{"compound": "Bi2Te3-type In2Te3", "measured": "a = 4.27, c = 29.65 Å (tetradymite type, high-pressure phase)", "method": "r2SCAN+rVV10", "lattice constant a [Å]": 4.269, "lattice constant c [Å]": 29.28}
{"compound": "Y4CNS2", "space_group": "P-3m1, No. 164", "system": "neutral carbon vacancy, cell size N_atoms = 32", "method": "PBEsol", "density of states within about 0.4 eV of the Fermi level [states/eV per atom]": 0.353}
{"compound": "Mo2VNb(110) surface", "space_group": "Fm-3m, No. 225", "system": "slab thickness = 6.6 Å", "method": "r2SCAN", "work function [eV]": 4.69}
{"compound": "Ba4SiCl4", "space_group": "C2/m", "system": "(010) surface, 9.3 Å film", "method": "HSE06", "mean distance to the nearest neighbour [Å]": 3.068, "distance between the film's outermost nuclei [Å]": 7.180, "shortest distance between two atoms [Å]": 3.019}
{"compound": "GaTi2Ge3", "space_group": "Amm2, No. 38", "system": "neutral gallium vacancy, cell size N_atoms = 54", "method": "PBEsol", "density of states within about 0.4 eV of the Fermi level [states/eV per atom]": 0.400}
{"compound": "Pt2Se3Te", "space_group": "Pm, No. 6", "system": "antimony on the tellurium site, sublattice concentration 1/4", "method": "r2SCAN+D3(BJ)", "lattice constant a [Å]": 5.111, "lattice constant b [Å]": 3.822, "lattice constant c [Å]": 6.617, "mean distance from the doped site to its 3 nearest neighbours [Å]": 2.657, "change in volume per atom [%]": -1.144}
{"compound": "Mg3Ga2Al", "space_group": "Ibam", "system": "(010) surface, 7.1 Å film", "method": "PBEsol", "work function [eV]": 3.62}
{"compound": "AlPd2Sr(010) surface", "space_group": "Pmmn, No. 59", "system": "slab thickness = 10.3 Å", "method": "r2SCAN", "work function [eV]": 3.76}
{"compound": "Al2InSb3", "space_group": "Pm, No. 6", "system": "neutral indium antisite on the antimony site (site 3 of 6), relative to the pure elements, supercell of 48 atoms", "method": "HSE06", "remark": "doubtful: it includes the strain energy of another functional's geometry", "formation energy [eV]": 2.56}
{"compound": "SnPtMg", "space_group": "P-62m, No. 189", "method": "PET-OMat-S (machine-learned potential)", "elastic constant C44 [GPa]": 39.68, "Poisson's ratio (Hill average)": 0.358, "longitudinal speed of sound in a polycrystal [km/s]": 3.627, "transverse speed of sound in a polycrystal [km/s]": 1.706, "elastic Debye temperature [K]": 212.2}
{"compound": "ScRhGaAl4", "space_group": "P4/mmm", "system": "Zn substituting for Al, 1 in 16", "method": "r2SCAN", "density of states within about 0.4 eV of the Fermi level [states/eV per atom]": 0.265}
{"compound": "Bi2MnMgS4Br2(100) surface", "space_group": "C2/m, No. 12", "system": "slab thickness = 12.5 Å", "method": "HSE06", "remark": "not the ground state", "surface energy [J/m2]": 0.33}
{"compound": "ScAsTe(100) surface", "space_group": "P4/nmm, No. 129", "system": "slab thickness = 9.7 Å", "method": "r2SCAN", "work function [eV]": 4.76}
{"compound": "Cu7Pd2(11-20) surface", "space_group": "P-31m, No. 162", "system": "slab thickness = 9.0 Å", "method": "LDA", "remark": "doubtful: it includes the strain energy of another functional's geometry", "surface energy [J/m2]": 2.12}
{"compound": "BiIn2Mg", "space_group": "P4/mmm, No. 123", "method": "PBEsol", "remark": "doubtful", "density of states within about 0.4 eV of the Fermi level [states/eV per atom]": 0.445}
{"compound": "PtRhMo3W3", "space_group": "P-4m2, No. 115", "system": "neutral platinum vacancy, relative to the pure elements, supercell of 32 atoms", "method": "r2SCAN", "formation energy [eV]": 4.20}
{"compound": "MgSe", "space_group": "P42/mnm", "system": "Bi substituting for Se, 1 in 16", "method": "PBEsol", "substitution energy [eV]": 3.59}
{"compound": "AlCo2Zr(110) surface", "space_group": "Fm-3m, No. 225", "system": "slab thickness = 10.6 Å", "method": "rVV10", "magnetic moment [μB/atom]": 0.00}
{"compound": "Y8Ca(110) surface", "space_group": "I4/mmm, No. 139", "system": "slab thickness = 7.5 Å", "method": "LDA", "remark": "doubtful: it includes the strain energy of another functional's geometry", "surface energy [J/m2]": 1.25}
{"compound": "Sn5S8Se2", "space_group": "P-3m1, No. 164", "system": "bismuth on the tin site (site 1 of 3), sublattice concentration 1/15", "measured": "undoped SnS1.6Se0.4 (alloy, P-3m1): optical gap = 1.9 eV (300 K, piezoreflectance)", "method": "HLE17", "remark": "doubtful", "calculated widest gap near the Fermi level [eV]": 0.929}
{"compound": "Ga3Y(0001) surface", "space_group": "R-3m, No. 166", "system": "slab thickness = 9.2 Å", "method": "r2SCAN", "work function [eV]": 3.66}
{"compound": "Au2ScY2(101) surface", "space_group": "P4/mbm, No. 127", "system": "slab thickness = 11.8 Å", "method": "HSE06", "remark": "doubtful: it includes the strain energy of another functional's geometry", "surface energy [J/m2]": 1.19}
{"compound": "MgLaRu", "space_group": "P-62m", "method": "r2SCAN", "density of states within about 0.2 eV of the Fermi level [states/eV per atom]": 0.624}
{"compound": "TaZr2TiSe8", "space_group": "C2/m, No. 12", "system": "neutral selenium vacancy (site 3 of 4), cell size N_atoms = 24", "method": "r2SCAN", "density of states within about 0.4 eV of the Fermi level [states/eV per atom]": 0.309}